Simulation summary

In experiments on BeO (P63mc), the band gap is 10.6 eV. According to HSE06 hybrid DFT, BeO [F-43m] has a computed lowest direct bandgap of 9.531 eV.
According to DD-r²SCANH, BaCd$_{2}$O$_{3}$ [P$\bar{3}$m1, no. 164] has a computed lowest direct bandgap of 2.788 eV.
In the lab, Ta2O5 (Pmmm) at ambient pressure shows a volume of 12.73 Å³/atom (diffraction). According to DFT (PBEsol), tantalum pentoxide [Cmmm, no. 65] (at 6 gigapascals) has a volume of 13 A^3/atom.
As measured, Ti (P63/mmc) has a volume of 17.66 Å³/atom (diffraction). At the vdW-DF level, α-titanium shows a volume of 18 A^3/atom.
At the WC level, Ti$_{2}$GaGe$_{3}$ [Amm2, no. 38] (+2.4% (001) biaxial strain) shows a density of states within about 0.2 eV of the Fermi energy of 0.359 states/eV per atom.
In experiments on NiS2 (Pa-3), the volume is 15.24 Å³/atom (135 K, diffraction). According to HSE06+D3(BJ), nickel disulfide [P$\bar{3}$m1, no. 164] has a volume of 15 A^3/atom.
According to DFT (PBEsol), Mn$_{3}$Ga$_{2}$Al [Cmmm, no. 65] (sheared by +1.5% between the [010] and [001] axes) (remark: without LO-TO splitting) has a highest optical phonon frequency at Γ of 337 cm-1.
At the r²SCAN+SOC level, La$_{2}$Pt$_{4}$ZnAg$_{3}$ [C222, no. 21] shows a density of states within about 0.2 eV of the Fermi energy of 0.354 states/eV per atom.